Simulation summary

1. MgAl2O4 (Cmcm, #63): MACE-MPA-0 (machine-learned potential) heat of formation -3.02 eV atom⁻¹ [experiment: MgAl2O4 (Fd-3m): formation enthalpy -2299 kJ/mol (298 K, NIST-JANAF thermochemical tables)]
2. L12 CrPd3, -1.5% uniaxial strain parallel to [001]: PBEsol+DMFT calculated E_gap 0.00 eV
3. PbTe2 (I4/mcm, #140), [110]–[001] shear strain: +6.75%: r2SCAN meta-GGA near-Fermi-level density of states (DOS, window half-width ≈ 0.2 eV) 0.059 states/eV per atom, E_strained − E_unstrained 9.537 meV atom⁻¹, τ 1.349 GPa
4. Ga4Te2SeS (R3m, #160): r2SCAN+rVV10 average electron effective mass 0.18 m₀
5. InAsS3 (C2/m, #12): HSE06+D3(BJ) calculated E_gap 1.65 eV
6. Ti2PtPd (Cmmm, #65): PET-MAD-S 1.6 (machine-learned potential) (remark: without LO-TO splitting) highest phonon wavenumber at q = 0 (without LO–TO splitting) 254 1/cm
7. AlBN2 (Cm, #8), biaxial ε∥ = -0.5%, (010) plane: DFT-LDA E_strained − E_unstrained 0.620 meV atom⁻¹, average of the two in-plane principal stresses (tension taken as positive) -2.380 GPa
8. Co2AlSi2 (P-3m1, #164): DFT (PBEsol) near-Fermi-level density of states (DOS, window half-width ≈ 0.2 eV) 0.294 states/eV per atom
9. AlCl3 (R-3, #148): HSE06+D3 calculated E_gap 6.97 eV
10. CsAuAlF6 (C2, #5): r2SCAN meta-GGA (remark: doubtful: two programs disagree under PBEsol) b lattice parameter 9.455 Å, ⟨dNN⟩ (Au site, 4-fold coordination) 2.150 Å
11. Ti2In (Cmcm, #63): DFT (PBEsol) V/N 17.9 Å³/atom
12. RbTlPb2Cl6 (R3): LAK orientationally averaged effective hole mass (harmonic average) 0.474 m₀
13. Cs3TeO4F (P-43m, #215), biaxial ε∥ = +1.5%, (111) plane: rMS-RPBEl V/N 30.2 Å³/atom
14. MgYIr2Ga2 (P-3m1, #164), biaxial ε∥ = -1%, (0001) plane: MACE-MPA-0 (machine-learned potential) E_strained − E_unstrained 2.562 meV atom⁻¹, average of the two in-plane principal stresses (tension taken as positive) -2.291 GPa
15. FrOsF6 (R-3, #148): DFT (PBEsol) heat of formation -2.16 eV atom⁻¹
16. full-Heusler MnIr2Al: HSE06 hybrid DFT V/N 13.8 Å³/atom
17. Nb2TiSnS8 (P-1, #2): HSE12s+SOC near-Fermi-level density of states (DOS, window half-width ≈ 0.4 eV) 0.347 states/eV per atom
18. rock-salt MgS (Fm-3m): v2-sregTM calculated E_gap 3.13 eV
19. Ag2NiSnS4 (Fmm2): DFT (PBEsol) heat of formation -0.23 eV atom⁻¹
20. Pt8Ni2ZnHg (I4/mmm): DFT (PBEsol) mixing enthalpy with respect to P4/mmm Pt4NiZn and P4/mmm Pt4NiHg 11.19 meV atom⁻¹, ν_VRH 0.359, speed of sound (longitudinal, polycrystalline) 4.280 km/s, speed of sound (shear waves, polycrystal) 2.006 km/s, Debye temperature derived from elastic moduli 275.9 K
21. GaSb3Se4Te2 (R3m), +1.6% biaxial strain in the (0001) plane, other dimensions held: HSE06 hybrid DFT calculated minimum direct energy gap 0.673 eV
22. Ag2B (Pnnm, #58), constrained to the Pd2B lattice: HSE06 hybrid DFT calculated E_gap 0.00 eV
23. ScSb3Se4Te2 (Cm, #8): rVV10 frequency of the lowest Γ-point optical mode (negative values denote imaginary frequencies) 42.62 1/cm
24. NaLiTe (P-62m, #189): DFT (PBEsol) (remark: without LO-TO splitting) highest phonon wavenumber at q = 0 (without LO–TO splitting) 344 1/cm